formula; symmetry; case; experiment; theory; remark; result
B2NP; P3m1, #156; 4 GPa; -; HSE06 hybrid DFT; -; theoretical smallest direct gap 1.929 eV
InGa4P4Sb; R3m; -; -; r2SCAN0; -; theoretical band gap 1.38 eV
Pd2ScZn2; C2/m, #12; using the Mg2ScPd2 cell parameters; -; HSE12; -; theoretical band gap 0.00 eV
ZnHg2Cd2Se5; R3m, #160; (10-10)-plane biaxial strain: +2.4%; -; HSE06 hybrid DFT; -; volume 28.7 Å³ per atom
PdPtZr2Si2; P-6m2, #187; -; -; r2SCAN meta-GGA; doubtful: it relaxed to a cell whose proportions differ from the given one's by over 8%; "resistivity times mean free path, ρλ (in the basal plane) 17.39 10⁻¹⁶ Ω m²; resistivity times mean free path, ρλ (along c) 9.062 10⁻¹⁶ Ω m²; Poisson's ratio (Hill average) 0.325; longitudinal speed of sound in a polycrystal 5.269 km/s; transverse speed of sound in a polycrystal 2.686 km/s; elastic Debye temperature 345.7 K"
RbScTe2; R-3m; -; -; HSE06 hybrid DFT; -; theoretical band gap 1.65 eV
CuTlTe2; I-42d; -1.5% biaxial strain in the (001) plane, other dimensions held; -; r2SCAN meta-GGA; -; "density of states within about 0.2 eV of the Fermi level 0.063 states/eV per atom; energy relative to the unstrained cell 4.354 meV/atom; mean in-plane stress, positive in tension -1.542 GPa"
ordered Ba0.25Sr0.75S; P4/mmm, #123; -; -; r2SCAN meta-GGA; -; energy of formation -2.46 eV per atom
Sn2Ni; I4/mcm, #140; -; -; DFT (PBEsol); -; resistivity times mean free path, ρλ (along c) 11.54 10⁻¹⁶ Ω m²
AlFeReCr; Pmmm, #47; -; -; LDA (VWN); -; density of states within about 0.4 eV of the Fermi level 1.011 states/eV per atom
Ca2Ga2In; Immm; -; -; DFT (PBEsol); -; "longitudinal speed of sound in a polycrystal 4.224 km/s; transverse speed of sound in a polycrystal 2.434 km/s; elastic Debye temperature 278.1 K"
NaTaO3; R3c; -; NaTaO3 (orthorhombic, Pnma): band gap = 4.1 eV (direct); r2SCAN meta-GGA; -; theoretical band gap 3.41 eV
Ta2Ti3Mn; R-3m; -; -; HSEsol; -; theoretical band gap 0.00 eV
Ge; Cmmm, #65; -; Ge (Fd-3m): volume = 22.64 Å³/atom (298 K, diffraction); r2SCAN meta-GGA; -; volume 18.7 Å³ per atom
Al2Cu3Ag2; C2/m, #12; -3% axial strain in the [001] direction; -; PET-MAD-S 1.6 (machine-learned potential); -; "energy relative to the unstrained cell 2.244 meV/atom; uniaxial stress, positive in tension -1.666 GPa"
Sn4Cu; Ccce, #68; -; -; DFT (PBEsol); -; density of states within about 0.2 eV of the Fermi level 0.431 states/eV per atom